DFT results

## Sn5AlFe4Mn2 (space group #71)
MACE-MPA-0 (machine-learned potential) results
volume: 17.9 Å³ per atom

## CdAs2 (space group I4122)
PBEsol results
volume: 24.7 Å³ per atom

## GaZn2Ti3 (space group #123), +0.75% biaxial strain in the (001) plane
AM05 results
volume: 15.0 Å³ per atom

## CuNaSe (space group #63)
r²SCAN results
volume: 21.7 Å³ per atom
lab value: CuNaSe (P4/nmm): volume = 19.11 Å³/atom (diffraction)

## antifluorite Rb2Te (space group #225)
r²SCAN results
volume: 52.2 Å³ per atom

## TiAg2Rb2Se4 (space group #21)
r²SCAN results
volume: 29.3 Å³ per atom

## CsCl-type CoSi (space group #221), +1% uniaxial strain along [001]
LDA results
volume: 10.1 Å³ per atom

## VTa2Si2C5 (space group #156)
r²SCAN+SOC results
volume: 12.0 Å³ per atom

## Hg3Cd3Se5Te (space group #156)
AM05 results
volume: 29.9 Å³ per atom

## Fe3O4 (space group Fd-3m), at 5 GPa
LDA results
volume: 8.9 Å³ per atom
lab value: Fe3O4 (Fd-3m) at ambient pressure: volume = 10.56 Å³/atom (diffraction)

## Pd5CuAs (space group #123)
SevenNet-0 (machine-learned potential) results
volume: 15.7 Å³ per atom

## ordered KI0.25Cl0.25Br0.5 (space group #82)
PET-OMat-S (machine-learned potential) results
volume: 52.3 Å³ per atom

## Hf4C3N (space group Pm-3m)
HSE06 results
volume: 12.3 Å³ per atom

## InPtZrLi (space group #216), -1% biaxial strain in the (001) plane
PBEsol results
volume: 16.7 Å³ per atom

## Al5Co2 (space group #12)
rVV10 results
volume: 13.4 Å³ per atom
lab value: Al5Co2 (P63/mmc): volume = 13.67 Å³/atom (diffraction)

## MoNb4C2N3 (space group #187)
MACE-MPA-0 (machine-learned potential) results
volume: 10.9 Å³ per atom

## VAuBeO4 (space group #82)
r²SCAN results
volume: 12.9 Å³ per atom

## rock-salt HfN
LDA results
volume: 11.1 Å³ per atom
lab value: volume = 11.53 Å³/atom (diffraction)

## ordered Sn0.25Si0.375Ge0.375 (space group #6), +2% uniaxial strain along [001]
PBEsol results
volume: 24.5 Å³ per atom

## Cd3MgSe4 (space group I-42m)
PBEsol results
volume: 27.6 Å³ per atom

## HfGeO4 (space group Cmmm), at 20 GPa
MS-B86bl results
volume: 10.3 Å³ per atom
lab value: HfGeO4 (I41/a) at ambient pressure: volume = 10.34 Å³/atom (diffraction)

## PdMoHf2 (space group #65)
SevenNet-l3i5 (machine-learned potential) results
volume: 18.4 Å³ per atom

## ordered PbS0.25Se0.5Te0.25 (space group #160), at 6 GPa
PBEsol results
volume: 26.3 Å³ per atom

## NiB2 (space group #59)
PBEsol results
volume: 7.8 Å³ per atom